We ran LAK on LaSbS₂Br₂ (P2₁/c) and found that its V/N is 31 Å³/atom. As measured, it has a volume of 28.48 Å³/atom (diffraction).
When CoLuC₂ (Amm2) is calculated with PBE0, the V/N is 11 Å³/atom.
When Cr₂S₃O₁₂ (R-3) is calculated with RPBE, the V/N is 13 Å³/atom. As measured, Cr2S3O12 (R-3) has a volume of 12.30 Å³/atom (diffraction).
When SiS2-type BeBr₂ is calculated with OFR2, the V/N is 27 Å³/atom. Experimentally, it has a volume of 26.77 Å³/atom (diffraction).
When IrHo (Pm-3m) is calculated with revTPSS, the V/N is 19 Å³/atom. As measured, IrHo (Pm-3m) has a volume of 19.36 Å³/atom (diffraction).
We ran LAK on Al₂₀V₂La (Fd-3m) and found that its V/N is 17 Å³/atom. When Al20V2La (Fd-3m) is measured, the volume is 16.99 Å³/atom (diffraction).
We ran optB86b-vdW on IrCaO₃ (Cmcm) and found that its V/N is 11 Å³/atom. Measurements on it find a volume of 11.34 Å³/atom (298 K, diffraction).
When Sn₄Ni₃ (C2/m) is calculated with r2SCAN+D3, the V/N is 17 Å³/atom. Measurements on Sn4Ni3 (C2/m) find a volume of 17.86 Å³/atom (diffraction).
We ran MACE-MPA-0 (a learned potential that was trained on PBE), at its own relaxed structure and not DFT's on zinc-blende InAs (F-43m) and found that its V/N is 30 Å³/atom. As measured, it has a volume of 27.79 Å³/atom (diffraction).
When Dy₂O₃ (Ia-3) is calculated with revPBE, the V/N is 15 Å³/atom. Experimentally, it has a volume of 15.01 Å³/atom (diffraction).
We ran PBEsol on CaPtO3 (Cmcm) and found that its V/N is 11 Å³/atom. Experiment gives it a volume of 11.40 Å³/atom (diffraction).
When hashemite (CrBaO₄) is calculated with revPBE+D3, the V/N is 16 Å³/atom. When it is measured, the volume is 15.38 Å³/atom (diffraction).